[LDA] rock salt SnSe: bulk elastic modulus = 60 GPa [measured: SnSe (Pnma): bulk modulus = 31 GPa (isothermal)]
[LDA] TiS₂ in P3̄m1, +1.5% (0001) biaxial strain (remark: doubtful): density of states within about 0.2 eV of the Fermi energy = 0.187 states/eV per atom
[r2SCAN] GaMnLi₂F₇ in Imma: magnetization M = 0.00 μB/atom
[PBE] ordered In₀.₅Ga₂.₅AsN₄ in P4̄2m: computed electronic band gap = 0.00 eV
[PBE] Zn₂Cd₄S₅Te in P3m1, pressure: 2 GPa: computed electronic band gap = 0.30 eV
[PBEsol] M'-LuTaO4 in P2/c, +1% uniaxial strain along [010]: V/N = 11.9 Å³/atom [measured: unstrained LuTaO4 (P2/c): volume = 11.92 Å³/atom (diffraction)]
[PET-OMAD-S (machine-learned potential)] Hf3Zr3RuN7 in I4mm: formation energy = -1.62 eV per atom
[PBE] thortveitite-type Cd₂As₂O₇: formation energy = -1.22 eV per atom
[SevenNet-l3i5 (machine-learned potential)] In₅NAs₄ in Cm: formation energy = -0.10 eV per atom
[PBE] CsAu3O2 in P-3m1: formation energy = -0.42 eV per atom
[PBE] W2TiRuO8 in P2/m, +3% biaxial strain in the (001) plane: computed electronic band gap = 0.00 eV
[rigid-ion Morse (force field)] ordered MgSn₀.₅Ge₀.₅O₃ in R3: isotropic shear modulus μ (Hill approximation) = 78.96 GPa, modulus of elasticity (Hill average) = 204.3 GPa, elastic modulus C11 = 328.7 GPa, elastic modulus C12 = 130.4 GPa, elastic modulus C13 = 85.15 GPa, elastic modulus C33 = 251.3 GPa
[HSE06@PBE] ordered K₀.₅Na₀.₅H₂N in Pm, pressure: 3 GPa: computed lowest direct bandgap = 3.805 eV
[GW (G0W0 from PBE)] ScGaSi2O7 in C2, at 15 GPa: computed electronic band gap = 7.28 eV
[PBE] cubic Laves phase Co₂Sc: cell parameter a = 6.890 Å, volumetric mass density = 6.612 g cm⁻³, average nearest-neighbor distance = 2.576 Å [measured: a = 6.921 Å (C15 Cu2Mg type)]
[MACE-MPA-0 (machine-learned potential)] FeS in P4/nmm, at 2 GPa (remark: doubtful: it relaxed to a cell whose proportions differ from the given one's by over 8%): V/N = 17.3 Å³/atom [measured: FeS (P4/nmm) at ambient pressure: volume = 17.03 Å³/atom (298 K, diffraction)]